GaSF (space group P3m1) was studied in r2SCAN+D3(BJ), where its theoretical lowest direct bandgap equals 3.906 eV. CdHgZn4Te6 (space group P3m1) was studied in evGW0@r2SCAN, where its theoretical lowest direct bandgap equals 1.415 eV. delafossite CuScO$_{2}$ (space group #166) was studied in GGA-PBEsol, where its theoretical lowest direct bandgap equals 2.208 eV. Experimentally, CuScO2 (R-3m) has an optical gap of 3.88 eV (3-layer polytype, powder, UV-vis absorption spectra). Within HSE06@PBE, wurtzite-derived BeSiN$_{2}$ is found to have a theoretical lowest direct bandgap of 6.681 eV. W2Mo2SeTe7 (space group Cm) (+2% biaxial strain in the (100) plane, other dimensions held) was studied in HSE06, where its theoretical lowest direct bandgap equals 1.091 eV. Within optB88-vdW, monoclinic LaBiO$_{4}$ (space group #15) is found to have a theoretical lowest direct bandgap of 1.208 eV. orthorhombic PbZrO$_{3}$ (space group #38) (-0.75% uniaxial strain along [001]) was studied in DD-r2SCANH, where its theoretical lowest direct bandgap equals 4.543 eV. Within HSE06, rhombohedral Hg$_{2}$Be$_{3}$SSe$_{4}$ (space group #160) is found to have a theoretical lowest direct bandgap of 1.039 eV. Within HISS, orthorhombic Ga$_{4}$AlInN$_{6}$ (space group #65) (-1.6% uniaxial strain along [001]) is found to have a theoretical lowest direct bandgap of 3.377 eV, an elastic strain energy of 2.168 meV per atom and a uniaxial normal stress (compression negative) of -4.589 GPa. rhombohedral K$_{4}$CdAsP (space group #160) (on the lattice of K4ZnAsP) was studied in r²SCAN, where its theoretical lowest direct bandgap equals 1.312 eV. Within mBEEF, tetragonal BeCN$_{2}$ (space group #122) (+1.5% biaxial strain in the (001) plane, other dimensions held) is found to have a theoretical lowest direct bandgap of 5.278 eV. Within r²SCAN, CdSiO3 (space group P21/c) (-2% uniaxial strain along [010]) is found to have a theoretical lowest direct bandgap of 3.366 eV. Experimentally, unstrained CdSiO3 (P21/c) has a band gap of 5.1 eV (powder, 10 K, synchrotron UV-VUV luminescence excitation edge). monoclinic ordered RbTe$_{0.75}$Se$_{0.25}$ (space group #6) (-3% biaxial strain in the (001) plane) was studied in GLLB-SC, where its theoretical lowest direct bandgap equals 1.793 eV. BaScSiF (space group P4/nmm) was studied in r²SCAN, where its theoretical lowest direct bandgap equals 0.891 eV. Within BEEF-vdW, monoclinic ordered In$_{0.8}$Al$_{0.2}$As (space group #8) (-0.75% biaxial strain in the (100) plane) (remark: doubtful: the gap is so narrow that the bands may be crossed or inverted) is found to have a theoretical lowest direct bandgap of 0.116 eV. orthorhombic BaAg$_{2}$SiO$_{3}$Se (space group #35) (-1% biaxial strain in the (100) plane) was studied in HSE06, where its theoretical lowest direct bandgap equals 1.747 eV, its orientationally averaged effective hole mass (harmonic average) equals 1.184 m_0, its elastic strain energy equals 0.841 meV per atom and its mean in-plane stress σ$_{∥}$ (positive = tensile) equals -0.752 GPa. Within M06-SX, trigonal Sc$_{2}$H$_{2}$FBr$_{3}$ (space group #156) (+6.75% shear strain between [11-20] and [0001]) is found to have a theoretical lowest direct bandgap of 4.553 eV. tetragonal NaLaZr$_{2}$O$_{6}$ (space group #123) was studied in optB88-vdW, where its theoretical lowest direct bandgap equals 3.351 eV. Within SOGGA11-X, hexagonal CsClF$_{2}$ (space group #194) is found to have a theoretical lowest direct bandgap of 8.012 eV. Within HSE06+D3(BJ), CH6N3O4Re (space group P-1) is found to have a theoretical lowest direct bandgap of 4.875 eV and a median optical excitation energy of 9.754 eV. Within AM05, LiBaPb3B3N6 (space group R-3m) is found to have a theoretical lowest direct bandgap of 1.265 eV. Ca2B2SiO7 (space group P-421m) was studied in evGW@r2SCAN, where its theoretical lowest direct bandgap equals 9.506 eV. Within TASK, CsBiSe2 (space group R3m) is found to have a theoretical lowest direct bandgap of 2.266 eV. Within evGW0@r2SCAN, trigonal Cd$_{3}$SSe$_{2}$ (space group #156) is found to have a theoretical lowest direct bandgap of 1.571 eV. Within r2SCANh, trigonal ordered In$_{0.875}$Ga$_{0.125}$Se$_{0.625}$S$_{0.375}$ (space group #156) (at 4.5 GPa) is found to have a theoretical lowest direct bandgap of 1.431 eV. Within HLE17, monoclinic Al$_{2}$Ga$_{3}$N$_{3}$As$_{2}$ (space group #5) (+3% biaxial strain in the (001) plane) is found to have a theoretical lowest direct bandgap of 1.111 eV. Within HSE06, BaCaSeTe (space group R3m) is found to have a theoretical lowest direct bandgap of 3.046 eV. Within LDA, monoclinic C$_{2}$H$_{6}$Hg$_{2}$O$_{6}$S$_{2}$ (space group #15) (at 6 GPa) is found to have a theoretical lowest direct bandgap of 3.123 eV. Within HSE06, monoclinic YWAs$_{3}$ (space group #11) is found to have a theoretical lowest direct bandgap of 0.150 eV. Within LC-ωPBE, orthorhombic Cs$_{2}$PtBi$_{2}$ (space group #63) is found to have a theoretical lowest direct bandgap of 5.102 eV. hexagonal MgSc$_{2}$SnO$_{6}$ (space group #187) was studied in M06-HF, where its theoretical lowest direct bandgap equals 8.888 eV. trigonal In$_{3}$AlNP$_{3}$ (space group #156) was studied in B1WC, where its theoretical lowest direct bandgap equals 0.239 eV.